DFT results

Within OFR2, ScNi4Li (space group F-43m, No. 216) (in the unit cell of ScNi4Cu) is found to have a density of electronic states g(E) within roughly 0.2 eV on either side of the Fermi level of 0.873 states/eV per atom.

Within MACE-MPA-0 (machine-learned potential), NaTiTa2O6 (space group Fm-3m, No. 225) is found to have a cell volume per atom of 13 A^3/atom.

NiAl3 (space group Pmmm, No. 47) ((010)-plane biaxial strain: -0.8%) was studied in DFT (LDA), where its density of electronic states g(E) within roughly 0.2 eV on either side of the Fermi level equals 0.404 states/eV per atom and its Fermi velocity averaged over the Fermi surface equals 7.323 10⁵ m/s.

Within MACE-MPA-0 (machine-learned potential), Nb4GaS8 (space group F-43m) is found to have a cell volume per atom of 20 A^3/atom. Measurements on it find a volume of 19.15 Å³/atom (50 K, diffraction).